First-principles data

We ran SevenNet-0 (machine-learned potential) on HfSi3C4 in P3m1, #156 (remark: without LO-TO splitting) and found that its highest optical phonon frequency at Γ is 849 cm⁻¹.

We ran DFT (PBEsol) on InAlPSb in Pmm2 (-3% uniaxial strain along [001], other dimensions held) (remark: without LO-TO splitting) and found that its highest optical phonon frequency at Γ is 386 cm⁻¹.

When WMoSe2Te2 in P3m1 is calculated with PBE+D3(BJ) (remark: without LO-TO splitting), the highest optical phonon frequency at Γ is 320 cm⁻¹.

When SiGe in Ama2 (+3% shear strain between [001] and [010]) is calculated with DFT-LDA (remark: without LO-TO splitting), the highest optical phonon frequency at Γ is 485 cm⁻¹. In experiments on Si0.5Ge0.5 (diamond-type random alloy, Fd-3m), the highest zone-centre phonon is 490 cm⁻¹ (film, 300 K, Raman scattering).

When Pb4SiIBr3 in P-43m is calculated with PET-OMat-S (machine-learned potential) (remark: without LO-TO splitting), the highest optical phonon frequency at Γ is 167 cm⁻¹.

When La2FeAl8 in P4/mmm, #123 is calculated with MACE-MPA-0 (machine-learned potential) (remark: without LO-TO splitting), the highest optical phonon frequency at Γ is 350 cm⁻¹.

We ran DFT-LDA on lead(II) titanate (PbTiO3) in P4mm, #99 (biaxially strained by +3.6% in the (001) plane) (remark: without LO-TO splitting) and found that its highest optical phonon frequency at Γ is 581 cm⁻¹. Experimentally, unstrained PbTiO3 (tetragonal, P4mm) has a highest zone-centre phonon of 794 cm⁻¹ (single crystal, A1(LO3) mode, Raman).

When a sheet of WTe2 is calculated with DFT (PBEsol) (remark: without LO-TO splitting), the highest optical phonon frequency at Γ is 247 cm⁻¹.

We ran r2SCAN meta-GGA on LiPdGa2 in Fm-3m (remark: without LO-TO splitting) and found that its highest optical phonon frequency at Γ is 355 cm⁻¹.

We ran Tersoff (force field) on SC16 GaAs in Pa-3 (at 1 GPa) (remark: without LO-TO splitting) and found that its highest optical phonon frequency at Γ is 322 cm⁻¹. In experiments on GaAs (F-43m) at ambient pressure, the highest zone-centre phonon is 269.1 cm⁻¹ (polycrystal, 295 K, micro-Raman).

When PtCoSi in Pm, #6 is calculated with MACE-MPA-0 (machine-learned potential) (remark: without LO-TO splitting), the highest optical phonon frequency at Γ is 403 cm⁻¹.

When lanthanum scandium oxide (LaScO3) in P3m1, #156 is calculated with DFT (PBE) (remark: without LO-TO splitting), the highest optical phonon frequency at Γ is 566 cm⁻¹.

When AlB3As4 in P-43m, #215 is calculated with DFT (PBEsol) (remark: without LO-TO splitting), the highest optical phonon frequency at Γ is 633 cm⁻¹.

We ran r2SCAN+rVV10 on cubic SrTiO3 in Pm-3m (-1% uniaxial strain along [110]) (remark: without LO-TO splitting) and found that its highest optical phonon frequency at Γ is 557 cm⁻¹. When unstrained SrTiO3 (cubic perovskite, Pm-3m) is measured, the highest zone-centre phonon is 546.1 cm⁻¹ (single crystal, 300 K, FTIR reflectivity).

When Na6PBi in P-6m2, #187 (biaxially strained by +0.75% in the (0001) plane) is calculated with DFT (PBEsol) (remark: without LO-TO splitting), the highest optical phonon frequency at Γ is 215 cm⁻¹.

We ran PET-MAD-S 1.6+D3(BJ) (machine-learned potential) on potassium metatantalate (KTaO3) in R-3, #148 (remark: without LO-TO splitting) and found that its highest optical phonon frequency at Γ is 787 cm⁻¹. Measurements on KTaO3 (cubic perovskite, Pm-3m) find a highest zone-centre phonon of 838 cm⁻¹ (232 K, infrared reflectance).

When Sr2PdO3 in Immm, #71 (+3.6% biaxial (001) strain at constant perpendicular cell length) is calculated with DFT (PBE) (remark: without LO-TO splitting), the highest optical phonon frequency at Γ is 506 cm⁻¹.

When aluminium antimonide (AlSb) in F-43m, #216 (pressure: 1.5 GPa) is calculated with DFT (PBEsol) (remark: without LO-TO splitting), the highest optical phonon frequency at Γ is 321 cm⁻¹. When AlSb (F-43m) at ambient pressure is measured, the highest zone-centre phonon is 319 cm⁻¹ (infrared reststrahlen reflectivity).

We ran GFN1-xTB (tight binding) on Al4PAs2Sb in Amm2 (remark: without LO-TO splitting) and found that its highest optical phonon frequency at Γ is 394 cm⁻¹.

We ran DFT (PBE) on InAlAsSb in R3m, #160 (in the GaAlAsSb lattice) (remark: without LO-TO splitting) and found that its highest optical phonon frequency at Γ is 374 cm⁻¹.

When a two-dimensional (2D) nanosheet of Mn2Cl3Br3 is calculated with PET-OMat-S (machine-learned potential) (remark: without LO-TO splitting), the highest optical phonon frequency at Γ is 290 cm⁻¹.

We ran DFT (PBEsol) on zinc-blende CdTe in F-43m (+3.6% uniaxial strain along [001]) (remark: without LO-TO splitting) and found that its highest optical phonon frequency at Γ is 143 cm⁻¹. In experiments on unstrained CdTe (F-43m), the highest zone-centre phonon is 141 cm⁻¹ (Raman scattering).

When NbTa2 in P-3m1, #164 is calculated with revPBE (remark: without LO-TO splitting), the highest optical phonon frequency at Γ is 194 cm⁻¹.

We ran MACE-MPA-0 (machine-learned potential) on HfZrSi4 in Amm2, #38 (remark: without LO-TO splitting) and found that its highest optical phonon frequency at Γ is 407 cm⁻¹.

When B2AlP2As in P3m1, #156 (+2.4% axial strain along [0001] at fixed cross-section) is calculated with DFT (PBE) (remark: without LO-TO splitting), the highest optical phonon frequency at Γ is 706 cm⁻¹.

When Al4Te2SeS in P3m1, #156 is calculated with PET-MAD-S 1.6+D3(BJ) (machine-learned potential) (remark: without LO-TO splitting), the highest optical phonon frequency at Γ is 453 cm⁻¹.

When t-hafnium(IV) oxide (biaxially strained by +1% in the (001) plane) is calculated with CHGNet 0.3.0 (machine-learned potential) (remark: without LO-TO splitting), the highest optical phonon frequency at Γ is 611 cm⁻¹. When unstrained HfO2 (P21/c) is measured, the highest zone-centre phonon is 773 cm⁻¹ (Raman scattering).

When K3Sb2Cl9 in P321 is calculated with PET-OMAD-S (machine-learned potential) (remark: without LO-TO splitting), the highest optical phonon frequency at Γ is 291 cm⁻¹.

When Pb4SeSTe2 in P4/mmm, #123 is calculated with DFT-LDA (remark: without LO-TO splitting), the highest optical phonon frequency at Γ is 112 cm⁻¹.

We ran SevenNet-l3i5 (machine-learned potential) on MnFe2Pd4Pt5 in Pmm2 (remark: without LO-TO splitting) and found that its highest optical phonon frequency at Γ is 236 cm⁻¹.

We ran SevenNet-l3i5 (machine-learned potential) on copper aluminium ditelluride (CuAlTe2) in I-42d, #122 (+2.4% [110] uniaxial strain) (remark: without LO-TO splitting) and found that its highest optical phonon frequency at Γ is 301 cm⁻¹.

We ran DFT-LDA on δ-TiH2 in Fm-3m (remark: without LO-TO splitting) and found that its highest optical phonon frequency at Γ is 1344 cm⁻¹.